Task: estimate the LDA result for TiRh2Al (space group Fm-3m).
Answer: average volume per atom 13.5 Å³/atom

Task: estimate the GGA-PBEsol result for MnFe3Ni2Ge2 (space group Fmmm).
Answer: average volume per atom 11.5 Å³/atom

Q: What does SevenNet-0 (machine-learned potential) give for LaMgAsO (space group P4/nmm)?
A: The average volume per atom is 20.1 Å³/atom.

Q: What does GGA-PBEsol give for IrRuCu2Al4 (space group Cmm2)?
A: The average volume per atom is 13.2 Å³/atom.

Q: What does vdW-DF3-opt1 give for AlSiS3 (space group P-31m)?
A: The average volume per atom is 19.2 Å³/atom.

Q: What does GGA-PBEsol give for MgTi2O5 (space group Pmmn)?
A: The average volume per atom is 12.0 Å³/atom.
In the lab, MgTi2O5 (Cmcm) shows a volume of 11.37 Å³/atom (diffraction).

Q: What does GGA-PBEsol give for CsRbOsO2F4 (space group Cm)?
A: The average volume per atom is 17.7 Å³/atom.

Q: What does MACE-MPA-0 (machine-learned potential) give for Nb3In (space group Pm-3n) (pressure: 6 GPa)?
A: The average volume per atom is 18.0 Å³/atom.
As measured, Nb3In (Pm-3n) at ambient pressure has a volume of 18.64 Å³/atom (diffraction).

Q: What does LDA give for Cd3MgSSe3 (space group Pm)?
A: The average volume per atom is 26.0 Å³/atom.

Task: estimate the GGA-PBEsol result for Ac4N2O2BrCl (space group Cm).
Answer: average volume per atom 23.2 Å³/atom

Q: What does BLYP give for V3C2 (space group R-3c)?
A: The average volume per atom is 10.7 Å³/atom.

Task: estimate the LDA result for CaGa2Se4 (space group I422).
Answer: average volume per atom 23.4 Å³/atom
As measured, CaGa2Se4 (Fddd) has a volume of 25.00 Å³/atom (diffraction).

Q: What does GGA-PBEsol give for Ba2AlNbO6 (space group Fm-3m)?
A: The average volume per atom is 12.5 Å³/atom.

Task: estimate the LDA result for Cd3HgO4 (space group Pm-3m).
Answer: average volume per atom 12.9 Å³/atom

Task: estimate the GFN1-xTB (tight binding) result for 2H-AlP (pressure: 1.5 GPa).
Answer: average volume per atom 21.1 Å³/atom

Task: estimate the vdW-DF-C09 result for MgCd3S3Se (space group Cm).
Answer: average volume per atom 25.0 Å³/atom